First-principles data

hexagonal InGaO3 in P63/mmc by LDA -> cell volume per atom 11.4 Å3/atom; vs experiment: volume = 11.42 Å³/atom (diffraction)
trigonal TaVC in No. 156 by PBEsol -> cell volume per atom 12.2 Å3/atom
Sr2TiZrO6 in I4/m by LAK (remark: doubtful: it includes the strain energy of another functional's geometry) -> formation enthalpy -3.58 eV/atom
rhombohedral GaP in No. 166 by r2SCAN -> calculated E_gap 1.02 eV; vs experiment: GaP (phase not stated): band gap = 2.26 eV (indirect, p-type)